r2SCAN run on monoclinic CaCuSn2 in P2_1/m, no. 11 finished: states at the Fermi level per eV per atom of its element (Ca 3d) = 0.23, states at the Fermi level per eV per atom of its element (Cu 3d) = 0.085, states at the Fermi level per eV per atom of its element (Sn 5s) = 0.047, states at the Fermi level per eV per atom of its element (Sn 5p) = 0.28
r2SCAN run on Pr3UO6Cl3 in P63/m finished: volume = 16.7 Å³/atom
r2SCAN run on cubic Cu7Sn in Fm-3m, no. 225 finished: reflectance (450 nm) = 59 %, reflectance (550 nm) = 64 %, reflectance (633 nm) = 75 %, reflectance (650 nm) = 77 %
r2SCAN shifted to the HSE06 gap run on trigonal Cs3TlMo2O8 in P-3m1, no. 164 finished: refractive index at 589 nm (across c) = 1.90, refractive index at 589 nm (along c) = 1.91
r2SCAN+rVV10 shifted to the HSE06 gap run on C4H7ONICl in P-1 finished: refractive index at long wavelengths = 1.79, electronic permittivity = 3.21, refractive index at 589 nm = 1.83, birefringence at long wavelengths = 0.473, birefringence at 589 nm = 0.535, Abbe number = 25
r2SCAN+rVV10 run on tetragonal Cs2CuI2Br4 in I4/mmm, no. 139 finished: field gradient Vzz (Cs) = 2.67 ×10²¹ V/m², field gradient's asymmetry (Cs) = 0.00, quadrupole coupling size (Cs) = 0.221 MHz, highest NQR line (Cs) = 0.047 MHz, field gradient Vzz (Cu) = -0.52 ×10²¹ V/m², field gradient's asymmetry (Cu) = 0.00
r2SCAN+rVV10 run on trigonal Li2ThBr6 in P-31m, no. 162 finished: hole mass (in the ab plane) = 6.1 m_e, hole mass (along c) = 1.3 m_e
r2SCAN shifted to the HSE06 gap run on Rb2Al2Si3O10 in Fdd2 finished: refractive index at 589 nm (along a) = 1.52, refractive index at 589 nm (along b) = 1.53, refractive index at 589 nm (along c) = 1.53
r2SCAN+rVV10 run on monoclinic La4SbTe2S in P2/m, no. 10 finished: permittivity at 633 nm (ε1) = 4.4, permittivity at 633 nm (ε2) = 3.5
r2SCAN run on Ba3AlSn3 in C2/m finished: states at Fermi level with spin-orbit coupling = 0.28 per eV per atom
r2SCAN run on orthorhombic La2MgSi3 in Fmmm, no. 69 finished: states at the Fermi level = 0.29 per eV per atom
HSE06 run on trigonal LiCeSnCl6 in P-31c, no. 163 finished: sizes of the largest moments within atomic spheres (Ce) = 0.98 μB
r2SCAN run on orthorhombic SrMgAuGa2 in Imm2, no. 44 finished: mean Bader basin volume (Sr) = 19.5 Å³, mean Bader basin volume (Mg) = 7.1 Å³, mean Bader basin volume (Au) = 33.4 Å³, mean Bader basin volume (Ga) = 25.2 Å³
r2SCAN run on hexagonal LaAlGe in P6_3/mmc, no. 194 finished: colour CIELAB (L*) = 72, colour CIELAB (a*) = 7, colour CIELAB (b*) = 3, colour CIELAB (C*) = 7
r2SCAN run on rhombohedral CaLaY2 in R-3m, no. 166 finished: formation energy = 0.08 eV/atom
r2SCAN run on monoclinic Ni3GeSe5 in P2/m, no. 10 finished: nearest neighbours (Ni–Se) = 2.37 Å, nearest neighbours (Ni–Ge) = 2.45 Å
HSE06 run on cubic LiNbFeSi in F-43m, no. 216 finished: calculated band gap = 1.07 eV
r2SCAN run on AgAu2Zn4 in P21/m finished: mean Bader charge (Ag) = 0.01 e, mean Bader charge (Au) = -0.62 e, mean Bader charge (Zn) = 0.31 e
r2SCAN run on TaMoRh6 in P-6m2 finished: formation energy = -0.45 eV/atom
r2SCAN+rVV10 run on orthorhombic ordered Cs1.5Na0.5Se in Ibam, no. 72 finished: calculated band gap = 2.31 eV
r2SCAN run on KH3F4 in R-3c finished: electron mass (in the ab plane) = 0.59 m_e, electron mass (along c) = 0.61 m_e
r2SCAN run on TiPd8 in I4/mmm finished: states at the Fermi level = 0.90 per eV per atom
HSE06 run on cubic Cs2NaNbI6 in Fm-3m, no. 225 finished: calculated band gap = 1.42 eV
r2SCAN run on trigonal Ti2Co3Ga in P-3m1, no. 164 finished: nearest neighbours (Ti–Co) = 2.46 Å, nearest neighbours (Co–Ga) = 2.50 Å
HSE06 run on monoclinic Li2O2 in C2/m, no. 12 finished: calculated least direct gap = 5.12 eV, calculated band gap with spin-orbit coupling = 4.90 eV [experiment: Li2O2 (P63/mmc): optical gap = 3.0 eV (powder, 295 K, UV/Vis diffuse reflectance)]
r2SCAN run on tetragonal Sc5Co4Rh in P4/mmm, no. 123 finished: volume = 15.7 Å³/atom
r2SCAN run on orthorhombic Ba2Au3In in Fmmm, no. 69 finished: electrons per atom (filled shells, Ba 5p) = 6.0, band centre from the Fermi level (filled shells, Ba 5p) = -13.91 eV, electrons per atom (filled shells, Au 5d) = 9.8, band centre from the Fermi level (filled shells, Au 5d) = -4.38 eV, electrons per atom (filled shells, In 5s) = 1.6, band centre from the Fermi level (filled shells, In 5s) = -5.44 eV
r2SCAN run on orthorhombic Mg2CoIn in Cmcm, no. 63 finished: volume = 19.2 Å³/atom
r2SCAN+rVV10 run on hexagonal CaIn2Bi2 in P6_3/mmc, no. 194 (remark: metallic, and in good metals electrons carry most of the heat) finished: bulk over shear modulus = 1.89, longitudinal sound speed = 3.11 km/s, transverse sound speed = 1.73 km/s, mean sound speed = 1.93 km/s, Debye temperature = 178 K, minimum lattice thermal conductivity = 0.35 W/(m K)
r2SCAN run on hexagonal Cr4InGeN2 in P-6m2, no. 187 finished: interband ε2 (0.5 eV) = 22, interband ε2 (0.75 eV) = 49, interband ε2 (1 eV) = 37, interband ε2 (1.25 eV) = 24, interband ε2 (1.5 eV) = 23, interband ε2 (2 eV) = 20
r2SCAN shifted to the HSE06 gap run on Ag2MgO4 in I41/a finished: refractive index at 589 nm (across c) = 3.04, refractive index at 589 nm (along c) = 3.42
r2SCAN+rVV10 shifted to the HSE06 gap run on orthorhombic K5AgO2Cl2 in Cmmm, no. 65 finished: refractive index at 589 nm (along a) = 1.76, refractive index at 589 nm (along b) = 1.68, refractive index at 589 nm (along c) = 1.68